DFT-PBE run on Hf2SnSiO8 (I-4m2), -2.4% uniaxial strain along [110] finished: atomic volume = 12.2 Å³ per atom
DFT-PBE run on BaSrHf2O6 (P4/mmm), -1% uniaxial strain along [010] finished: atomic volume = 14.4 Å³ per atom
MACE-MPA-0 (machine-learned potential) run on SnGeSi2O8 (C2), +2% biaxial strain in the (010) plane finished: atomic volume = 17.3 Å³ per atom
DFT (LDA) run on PtPN3 (Amm2) (remark: doubtful: it relaxed to a cell whose proportions differ from the given one's by over 8%) finished: atomic volume = 14.1 Å³ per atom
PET-OMat-S (machine-learned potential) run on ordered Ge0.5Sn0.5O2 (F-43m) finished: atomic volume = 25.1 Å³ per atom
rev-vdW-DF2 run on WMoO6 (Pmn21) finished: atomic volume = 12.7 Å³ per atom
PET-MAD-S 1.6 (machine-learned potential) run on VW2MoSi8 (P2/m), +2% biaxial strain in the (010) plane finished: atomic volume = 13.5 Å³ per atom
PET-MAD-S 1.6 (machine-learned potential) run on dicalcium nitride (R-3m) finished: atomic volume = 23.9 Å³ per atom; vs observed: volume 24.02 Å³/atom (298 K, diffraction)
PET-OMAD-S (machine-learned potential) run on Sc5AlN6 (C2/m), -0.8% biaxial strain in the (001) plane finished: atomic volume = 10.6 Å³ per atom
PBE+U run on Sr5ScMn2O10 (I4/mmm) finished: atomic volume = 14.2 Å³ per atom
GFN1-xTB (tight binding) run on brookite (titanium dioxide) finished: atomic volume = 9.6 Å³ per atom; vs observed: volume 10.72 Å³/atom (diffraction)
DFT-PBEsol run on hafnium nitride (P6_3/mmc), +0.5% biaxial strain in the (0001) plane finished: atomic volume = 11.5 Å³ per atom; vs observed: unstrained HfN (Fm-3m): volume 11.53 Å³/atom (diffraction)
DFT-PBE run on Ga3B2P3Sb2 (R3m), at 2 GPa finished: atomic volume = 19.5 Å³ per atom
DFT-PBEsol run on Si2CGe (P3m1), +0.5% biaxial strain in the (0001) plane finished: atomic volume = 15.0 Å³ per atom
DFT-PBEsol run on cubic strontium titanate, started as Pmmm finished: atomic volume = 11.8 Å³ per atom; vs observed: volume 11.91 Å³/atom (diffraction)
revPBE run on ScTaC2 (R-3m) finished: atomic volume = 11.9 Å³ per atom